Computed values

Within PBE+U, GdIrPt3As6 (space group C2/c) is found to have a lattice constant a of 8.606 Å, a lattice constant b of 8.478 Å, a lattice constant c of 11.97 Å and a β of the conventional cell of 91.40 °. W2S3Se (space group Cm) was studied in DFT-HSE06 (remark: doubtful: it includes the strain energy of another functional's geometry), where its energy relative to the Pmn21 order equals 6.026 meV/atom. Within DFT-PBE, Fe6AgGe4 (space group R-3m) is found to have a volume of 13 Å³/atom. Within MACE-MPA-0 (machine-learned potential), FeRe2CSn (space group P4/mmm) (remark: not the ground state; without LO-TO splitting) is found to have a highest zone-center phonon frequency of 486 cm-1. Within SevenNet-0 (machine-learned potential), Cd3HgTe4 (space group Pm) (+1.5% uniaxial strain parallel to [010]) is found to have a volume of 37 Å³/atom. Within DFT-PBE, HfPtSe4 (space group P2/m) (remark: doubtful: it includes the strain energy of another functional's geometry) is found to have a formation energy of -0.8 eV/atom. Within DFT-PBEsol, beta-NiAl (+3.6% uniaxial strain parallel to [001]) (remark: doubtful) is found to have an energy relative to the unstrained cell of 5.784 meV/atom. A 2D form of WPI (at the lattice parameters of WPBr) was studied in DFT-HSE06 (remark: doubtful: the step to a band edge, which was taken from another method's bands, may not hold here), where its calculated band gap equals 0.5 eV. Within PBE+D3(BJ), ε-InSe (space group P-6m2) (-2.4% biaxial strain in the (0001) plane, other dimensions held) (remark: without LO-TO splitting) is found to have a highest zone-center phonon frequency of 233 cm-1. In experiments on unstrained InSe (P-6m2), the highest zone-centre phonon is 226 cm⁻¹ (Raman scattering). Ti2HfCN2 (space group I4/mmm) was studied in DFT-PBEsol (remark: doubtful: it includes the strain energy of another functional's geometry), where its formation energy equals -1.6 eV/atom. Within SevenNet-0 (machine-learned potential), AgMo7 (space group Im-3m) is found to have a lowest optical phonon at the zone centre (negative if imaginary) of -73.57 cm⁻¹. Within optB88-vdW, BiAsSeTe2 (space group R3m) is found to have an elastic constant C33 of 32.53 GPa and an elastic constant C44 of 17.28 GPa. Within HSE03, GeBi2SeTe3 (space group Imm2) (under 3 GPa) (remark: doubtful: the gap is so narrow that the bands may be crossed or inverted) is found to have a calculated smallest direct gap of 0.143 eV. Within DFT-PBE, PbSi (space group I-4m2) is found to have a density of states within about 0.2 eV of the Fermi level of 0.494 states/eV per atom and a mean Fermi velocity of 11.45 10⁵ m/s. Fe2TiO5 (space group Cmcm) was studied in PBE+U, where its lattice constant a equals 3.794 Å, its lattice constant b equals 9.957 Å and its lattice constant c equals 9.979 Å. In the lab, it shows a = 3.73, b = 9.796, c = 9.98 Å (diffraction, on the paper's own axes). ε-Ag3Sn (+1.5% uniaxial strain parallel to [100]) was studied in DFT-PBE, where its density of states within about 0.2 eV of the Fermi level equals 0.284 states/eV per atom, its energy relative to the unstrained cell equals 0.775 meV/atom and its uniaxial stress, positive in tension equals 0.949 GPa. Ta2S5 (space group Cmmm) (under 3 GPa) was studied in DFT-HSE06, where its calculated band gap equals 0.0 eV. Within HSE06@PBE, hexagonal GaS (+1.5% (0001) biaxial strain) is found to have a calculated smallest direct gap of 2.152 eV. Experimentally, unstrained GaS (P63/mmc) has a smallest direct gap of 3.05 eV. Within DFT-PBEsol, NiAs-type NiTe (-0.5% (0001) biaxial strain) is found to have a lowest optical phonon at the zone centre (negative if imaginary) of 105.0 cm⁻¹. Pb2ZrTiO6 (space group Pmm2) (-4.5% uniaxial strain parallel to [010]) was studied in DFT-PBEsol, where its longest distance from Zr to its first shell of neighbours equals 2.543 Å and its mean transverse strain equals 2.617 %. Within DFT-PBEsol, rock-salt InAs (space group Fm-3m) is found to have a density of states within about 0.2 eV of the Fermi level of 0.555 states/eV per atom, a mean Fermi velocity of 8.497 10⁵ m/s, a shear modulus (Hill average) of 30.58 GPa, a Young's modulus (Hill average) of 80.56 GPa, an elastic constant C11 of 158.1 GPa and an elastic constant C12 of 31.09 GPa. Experimentally, InAs (F-43m) has a shear modulus of 28 GPa and a Young's modulus of 76 GPa (polycrystal). Within DFT-PBE, ZnSiN2 (space group P3m1) (under 10 GPa) is found to have a volume of 10 Å³/atom. Ca4PSbO (space group I4mm) was studied in DFT-PBE, where its hole mass (harmonic mean over directions) equals 0.339 m_e. PbCdI4 (space group P3m1) (+1.2% (0001) biaxial strain) was studied in DFT (LDA) (remark: without LO-TO splitting), where its highest zone-center phonon frequency equals 140 cm-1.